DFT results

trigonal SrInO6I in P312, fixed RaInO6I cell; HSE06; computed band-gap energy: 3.83 eV
cubic NbIrPb in F-43m; HSE12s; computed band-gap energy: 1.44 eV
monoclinic Na2CdSSe in Cm; TASK; computed band-gap energy: 2.38 eV
cubic Li3As (lithium arsenide) in Fm-3m; GW (G0W0 from PBE); computed band-gap energy: 1.86 eV
MgAg2GeS4 in P-42m; DD-r2SCANH; computed band-gap energy: 1.84 eV
tetragonal Cs2MgSiTe4 in I-42m; DD-r2SCANH; computed band-gap energy: 2.94 eV
trigonal AgSnGaF6 in P312, (11-20) in-plane biaxial strain of -2%; HSE03; computed band-gap energy: 3.92 eV
fluorite-type LuH2 in Fm-3m; HISS+SOC; computed band-gap energy: 0.00 eV; vs experimental value: band gap 0 eV (a metal, no gap)
rhombohedral Sb2Se2Te in R3m, uniaxially strained by +1.2% along [1-100]; HSE06+D3(BJ); computed band-gap energy: 0.40 eV
rhombohedral In2Al2N3As in R3m; HSE06; computed band-gap energy: 0.00 eV
orthorhombic AgCuAl2 in Pmmm; WC; computed band-gap energy: 0.00 eV
tetragonal Pd5Au2Cu in I4/mmm; HSE12; computed band-gap energy: 0.00 eV